First-principles data

According to r2SCAN, SrTm2O4 (space group Cmcm) has an atomic volume of 14.2 Å3/atom. When SrTm2O4 (Pnma) is measured, the volume is 14.26 Å³/atom (diffraction).
At the r2SCAN level, LiMo2Al2B2 (space group Cmmm) shows a formation energy from the elements of -0.39 eV/atom.